First-principles data

Within PBEsol, Ta (Im-3m) is found to have an electronic DOS in a window of about ±0.2 eV centered on the Fermi energy of 1.352 states/eV per atom, an average Fermi velocity of 5.914 10⁵ m/s, an isotropically averaged Drude plasma energy of 8.795 eV and a direction-averaged ρλ of 4.250 10⁻¹⁶ Ω m². In experiments on it, the plasma energy is 7.2 eV (295 K, Drude fit).

OsRuAs4 (P2/m) (+0.75% uniaxial strain along [001]) was studied in PET-MAD-S 1.6 (machine-learned potential), where its volume per atom equals 17.2 Å³ per atom.

Within r2SCAN, TiTaMo4 (P2/m, No. 10) (biaxially strained by +0.75% in the (001) plane) is found to have a computed band gap Eg of 0.00 eV.

Within GW (G0W0@PBE), Zn2SeTe (P-4m2) (+1% biaxial strain in the (100) plane) is found to have a computed band gap Eg of 1.69 eV. Measurements on unstrained ZnSe0.5Te0.5 (alloy, F-43m) find a band gap of 2.3 eV.

Within HSE06@PBE, cubic BaZrO3 (Pm-3m, No. 221) (optimized at 8 GPa from an initial P4mm cell) is found to have a computed band gap Eg of 5.14 eV. In experiments on BaZrO3 (Pm-3m) at ambient pressure, the band gap is 4.97 eV (powder, 295 K, diffuse reflectance).

Pd5CuSn6 (P-3m1, No. 164) was studied in PET-OMat-S (machine-learned potential), where its volume per atom equals 20.5 Å³ per atom.

WPO4 (I41/a, No. 88) was studied in PBEsol (remark: doubtful), where its electronic DOS in a window of about ±0.4 eV centered on the Fermi energy equals 0.551 states/eV per atom.

Within PBE, TlGaPAs (P3m1) (+1% uniaxial strain along [0001]) (remark: doubtful) is found to have an electronic DOS in a window of about ±0.2 eV centered on the Fermi energy of 0.042 states/eV per atom.

hcp Ru (P63/mmc) (+2.25% biaxial strain in the (10-10) plane) was studied in PBE, where its lowest zone-center optical phonon frequency (negative if imaginary) equals 180.5 1/cm.

ScFeO3 (R3m, No. 160) was studied in MACE-MPA-0 (machine-learned potential), where its volume per atom equals 12.9 Å³ per atom.

Within PBE, Ti3SiO8 (P2/m, No. 10) (biaxially strained by -2.4% in the (001) plane) (remark: doubtful) is found to have an effective mass of electrons of 1.01 m0.

Within PBE, ScAl2BP4 (P3m1, No. 156) is found to have an effective mass of electrons of 0.25 m0.